Calculated properties

According to PBE0, beta-tetraphosphorus pentasulfide (uniaxially strained by -0.75% along [001]) has a calculated Eg (direct) of 4.002 eV.
At the LDA level, S2 Sc2 Se1 (P-3m1, trigonal) shows a calculated Eg (direct) of 1.465 eV.
According to PBEsol, a two-dimensional crystal of bismuth(III) telluride (isotropic in-plane strain of -1%) has a calculated Eg (direct) of 1.266 eV.
According to LDA, Ga1 In2 N3 (P-3m1, trigonal) ((10-10)-plane biaxial strain: +2.25%) has a calculated Eg (direct) of 0.552 eV.
At the HSE06 level, Ge1 O8 Sn3 (Cmmm, orthorhombic) shows a calculated Eg (direct) of 2.740 eV.
At the r2SCAN level, As3 Ca1 La3 S1 (P-6m2, hexagonal) shows a calculated Eg (direct) of 1.118 eV.
According to GW (G0W0@PBE), boron nitride (P-6m2, hexagonal) has a calculated Eg (direct) of 5.902 eV. Experimentally, BN (hexagonal (h-BN), P63/mmc) has a smallest direct gap of 6.45 eV (film, doped, 300 K, photocurrent excitation spectroscopy).
At the PBEsol level, cubic lead zirconium oxide (Pm-3m, cubic) shows a calculated Eg (direct) of 2.358 eV.